DFT results

| crystal | space group | case | lab value | functional | remark | result |
|---|---|---|---|---|---|---|
| Ga4AlP5 | I-4m2 | - | - | PET-MAD-S 1.6 (machine-learned potential) | - | elastic constant C44 63.49 GPa; Poisson's ratio (Hill average) 0.242; Vickers hardness (empirical estimate) 7.393 GPa; longitudinal speed of sound in a polycrystal 6.177 km/s; transverse speed of sound in a polycrystal 3.603 km/s; elastic Debye temperature 436.3 K |
| cubic Li3Au | #225 | - | - | revPBE+D3(BJ) | - | elastic constant C44 35.27 GPa; Poisson's ratio (Hill average) 0.368 |
| Sr2Hg4CdIn | R-3m | - | - | PET-MAD-S 1.6 (machine-learned potential) | - | elastic constant C44 7.56 GPa |
| cubic platinum (Pt) | #225 | - | C44 76.5 GPa (fcc), Poisson's ratio 0.38 (fcc, commercial purity), longitudinal speed of sound 4.08 km/s (polycrystal), transverse speed of sound 1.67 km/s (298 K), Debye temperature 240 K (fcc) | DFT (r2SCAN) | - | elastic constant C44 57.96 GPa; Poisson's ratio (Hill average) 0.411; longitudinal speed of sound in a polycrystal 4.033 km/s; transverse speed of sound in a polycrystal 1.568 km/s; elastic Debye temperature 213.1 K |
| Zr2CS2 | I4/mmm | - | - | PBE+D3(BJ) | - | elastic constant C44 8.96 GPa |
| wurtzite mercury(II) selenide | - | on the lattice of CdSe | unstrained HgSe (F-43m): Poisson's ratio 0.361 (isotropic average of measured elastic constants), Debye temperature 151 K (from elastic constants, 10 MHz pulse-echo elastic constants) | DFT (PBEsol) | doubtful | elastic constant C44 9.84 GPa; Poisson's ratio (Hill average) 0.416; longitudinal speed of sound in a polycrystal 3.028 km/s; transverse speed of sound in a polycrystal 1.151 km/s; elastic Debye temperature 128.0 K |
| hexagonal copper scandium oxide (CuScO2) | #194 | on the lattice of CuGaO2 | - | MACE-MPA-0 (machine-learned potential) | - | elastic constant C44 13.22 GPa; Poisson's ratio (Hill average) 0.409 |
| B1 sodium bromide | - | - | C44 9.7 GPa (rock-salt, single crystal, 293 K), Poisson's ratio 0.27 (single crystal, 300 K, isotropic average of handbook single-crystal elastic constants), longitudinal speed of sound 3.355 km/s (rock salt, 295 K, Hill average of single-crystal elastic constants, ultrasonic pulse), transverse speed of sound 1.885 km/s (298 K), Debye temperature 224 K (calorimetric, from low-temperature T^3 dependence) | DFT (r2SCAN) | - | elastic constant C44 10.85 GPa; Poisson's ratio (Hill average) 0.247; longitudinal speed of sound in a polycrystal 3.552 km/s; transverse speed of sound in a polycrystal 2.057 km/s; elastic Debye temperature 228.4 K |
| Sr2PbTiO6 | P4/mmm | - | - | SevenNet-l3i5 (machine-learned potential) | - | elastic constant C44 63.00 GPa |
| hexagonal SiGe | #186 | on the lattice of SiSn | - | DFT (LDA) | - | elastic constant C44 37.38 GPa; Poisson's ratio (Hill average) -0.072; longitudinal speed of sound in a polycrystal 4.923 km/s; transverse speed of sound in a polycrystal 3.597 km/s; elastic Debye temperature 390.7 K |
| trigonal CdZnS2 | #156 | - | - | PET-OMAD-S (machine-learned potential) | - | elastic constant C44 20.08 GPa; Poisson's ratio (Hill average) 0.342; longitudinal speed of sound in a polycrystal 4.598 km/s; transverse speed of sound in a polycrystal 2.253 km/s; elastic Debye temperature 269.3 K |
| trigonal Cr2WHfN4 | #156 | - | - | MACE-MPA-0 (machine-learned potential) | - | elastic constant C44 92.74 GPa; Poisson's ratio (Hill average) 0.318; longitudinal speed of sound in a polycrystal 6.046 km/s; transverse speed of sound in a polycrystal 3.126 km/s; elastic Debye temperature 487.6 K |